First-principles data

Al3PAs2 [No. 156], ε = +2% along [1-100], all other strain components zero by HSE -> calculated bandgap 2.0 eV
MgZn3Zr4Rh4 [I4mm], -2.4% uniaxial strain along [001] by HSE12s -> calculated bandgap 0.0 eV
LiYS2 [No. 141], biaxially strained by +1.6% in the (001) plane by mBEEF -> calculated bandgap 2.8 eV
AlSiCN [No. 156], biaxially strained by -1.2% in the (0001) plane by HSE -> calculated bandgap 4.3 eV
Ca4SiGeO8 [F222] by HSE -> calculated bandgap 5.6 eV
B1 lead monoselenide, +4.5% shear deformation between [110] and [001] by evGW@r2SCAN -> calculated bandgap 0.5 eV; vs experiment: unstrained PbSe (Fm-3m): band gap = 0.28 eV (300 K, direct)
ScAu4Sn [No. 216] by GAM -> calculated bandgap 0.0 eV
CdY2Ag [P4/mmm] by r²SCAN -> calculated bandgap 0.0 eV
In4GaP2Sb3 [No. 160] by r2SCAN+D3(BJ)+SOC -> calculated bandgap 0.0 eV
MoPtZn [No. 99] by r²SCAN -> calculated bandgap 0.0 eV
CuHg2GaS4 [No. 121] by HSEsol -> calculated bandgap 1.1 eV
Zn4SeS3Br4 [P1] by HSEsol -> calculated bandgap 3.0 eV
NbMnTe4 [No. 10] by HSE -> calculated bandgap 0.0 eV
MgZnO2 [No. 166] by HSE -> calculated bandgap 4.4 eV; vs experiment: Mg0.5Zn0.5O (alloy): band gap = 4.5 eV (film)
Cs4H3Br [Pmmm] by r²SCAN -> calculated bandgap 2.9 eV
SrCaF4 [Cmmm] by evGW@r2SCAN -> calculated bandgap 11.5 eV
MgAl4As4Se [R3m] by GW (G0W0 from r2SCAN) -> calculated bandgap 2.1 eV
In2Al2P3As [No. 115], uniaxially strained by +3% along [110] by HSE -> calculated bandgap 1.8 eV
NaMgBN2 [No. 119], uniaxially strained by -2.25% along [001] by ωB97X -> calculated bandgap 7.3 eV
Ti5Ru [No. 65] by rev-vdW-DF2 -> calculated bandgap 0.0 eV
Nb4S3Se5 [P3m1], -1.2% uniaxial strain along [1-100] by HISS -> calculated bandgap 0.0 eV
TaWV2S8 [No. 25], biaxially strained by +2.4% in the (010) plane, cell otherwise fixed by PBEsol+DMFT -> calculated bandgap 0.0 eV
PbLa2SnO6 [No. 146] by HSE -> calculated bandgap 3.8 eV
CaIn2Se4 [No. 97] by optB88-vdW -> calculated bandgap 1.3 eV
K2TlAsBr6 [No. 146] by DSH -> calculated bandgap 3.0 eV
chalcopyrite magnesium silicon arsenide, biaxially strained by +3% in the (001) plane by B3PW91 -> calculated bandgap 2.0 eV; vs experiment: unstrained MgSiAs2 (I-42d): optical gap = 1.83 eV (at an unstated temperature)
Be2SSe [No. 115] by WC -> calculated bandgap 2.4 eV
Li2TlAsSe4 [No. 121] by HSE -> calculated bandgap 1.5 eV
BaGaAs [P3m1] by DFT-LDA (remark: doubtful: the gap is so narrow that the bands may be crossed or inverted) -> calculated bandgap 0.1 eV
chalcopyrite ZnGeSb2, biaxially strained by +3% in the (001) plane by GGA-PBEsol -> calculated bandgap 0.0 eV
TiNb2Mn [No. 71] by HSE -> calculated bandgap 0.0 eV
VIrNi [No. 194] by HSE -> calculated bandgap 0.0 eV